{"formula": "In4AlP4As", "sg": "Imm2", "xc": "PET-OMAD-S (machine-learned potential)", "volume [Å^3/atom]": 24.8}
{"formula": "α-krypton(II) fluoride", "sg": "I4/mmm", "case": "at 6 GPa", "xc": "SevenNet-0+D3(BJ) (machine-learned potential)", "volume [Å^3/atom]": 14.8}
{"formula": "MnRh", "sg": "Pm-3m", "expt.": "volume = 14.20 Å³/atom (diffraction)", "xc": "HSEsol", "volume [Å^3/atom]": 13.9}
{"formula": "cotunnite hafnium(IV) oxide", "case": "-2.4% (001) biaxial strain", "expt.": "unstrained HfO2 (P21/c): volume = 11.53 Å³/atom (diffraction)", "xc": "DFT-HSE06", "volume [Å^3/atom]": 9.6}
{"formula": "Sr2Mg4Pt2SnPb", "sg": "Amm2", "xc": "PET-MAD-S 1.6 (machine-learned potential)", "volume [Å^3/atom]": 24.9}
{"formula": "Ag8BC3", "sg": "Pm-3m", "xc": "DFT-r2SCAN", "volume [Å^3/atom]": 14.6}
{"formula": "Rb2Sb2STe3", "sg": "P1", "xc": "PET-OMAD-S (machine-learned potential)", "volume [Å^3/atom]": 38.4}
{"formula": "MgRuGa", "sg": "Cmcm", "xc": "MACE-MPA-0 (machine-learned potential)", "volume [Å^3/atom]": 16.2}